Calculated properties

When YScGaN₃ [#156] (+1% axial strain in the [11̄00] direction) is calculated with DFT (r2SCAN), the volume is 11.8 Å³ per atom. We ran DFT-PBEsol on Zn₂AsN₃ [#36] (remark: without LO-TO splitting) and found that its top zone-centre optical mode is 790 cm⁻¹. When CuAu-ordered CuInSe₂ ((001) in-plane biaxial strain of +3%) is calculated with DFT-PBEsol (remark: without LO-TO splitting), the top zone-centre optical mode is 194 cm⁻¹. In experiments on unstrained CuInSe2 (I-42d), the highest zone-centre phonon is 212 cm⁻¹ (unpolarised far-infrared reflectivity). When GaAl3N2P2 [P3m1] (+4.5% biaxial strain in the (0001) plane) is calculated with DFT (LDA), the volume is 15.8 Å³ per atom. We ran DFT-PBEsol on AgBeAs [P63/mmc] and found that its formation energy is 0.12 eV atom⁻¹. When CsHgInBr₆ [#149] is calculated with hybrid DFT (HSE06), the theoretical direct band gap is 3.401 eV. When LaAuO₂ [#166] is calculated with DFT-PBEsol, the theoretical direct band gap is 2.496 eV. We ran HLE17 on FeWF6 [Fm-3m] (remark: doubtful: the gap is so narrow that the bands may be crossed or inverted) and found that its theoretical Eg is 0.11 eV.